First-principles data

compound  symmetry  functional  remark  top zone-centre optical mode [1/cm]  lab value
Mg(N3)2  P-3m1  r2SCAN+rVV10  without LO-TO splitting  2288  -
LiPb2Br5  I4/mcm  r2SCAN+rVV10  without LO-TO splitting  368  -
KScTe2  R-3m  DFT (PBEsol)  without LO-TO splitting  237  -
NaBi3O4Cl2  Amm2  r2SCAN+rVV10  without LO-TO splitting  583  -
RaHfS3  P63/mmc  r2SCAN+rVV10  without LO-TO splitting  377  -
SrZn2P2  P-3m1  r2SCAN+rVV10  without LO-TO splitting  307  SrZn2P2 (P-3m1): highest zone-centre phonon = 313 cm⁻¹ (film, Raman)
MoO2Br2  Cc  r2SCAN+rVV10  without LO-TO splitting  944  -
NaLiB2C2N2H6  P-3m1  hybrid DFT (HSE06)  without LO-TO splitting  2536  -
ScTeCl  Pmmn  r2SCAN+D4  without LO-TO splitting  296  -
PON  Pna21  hybrid DFT (HSE06)  without LO-TO splitting  1444  -
ilmenite NaBiO3  R-3  DFT (r2SCAN)  without LO-TO splitting  567  -
SbTeCl  Pnma  r2SCAN+rVV10  without LO-TO splitting  212  -
BeSnF4  P21/m  DFT (r2SCAN)  without LO-TO splitting  817  -
Ba2NdGaO5  P21  DFT (r2SCAN)  without LO-TO splitting  686  -
double perovskite Ca2ScNbO6  -  DFT (r2SCAN)  without LO-TO splitting  793  -
CsNaLi3Cl5  Pm  DFT (r2SCAN)  without LO-TO splitting  410  -
Ca2PdTiO6  P21/m  DFT (r2SCAN)  without LO-TO splitting  787  -
SrZnOS  P63mc  DFT (r2SCAN)  without LO-TO splitting  618  -
CaInF3  R3m  DFT (r2SCAN)  without LO-TO splitting  370  -
Li2PO2N  Cmc21  r2SCAN+rVV10  without LO-TO splitting  1109  -
TlCuMgTe2  I-4m2  r2SCAN+rVV10  without LO-TO splitting  287  -
Pb4O3I2  C222  r2SCAN+rVV10  without LO-TO splitting  455  -
Ba2ZnTeO6  C2/m  DFT (r2SCAN)  without LO-TO splitting  734  -
WMoO6  Pc  r2SCAN+rVV10  without LO-TO splitting  1054  -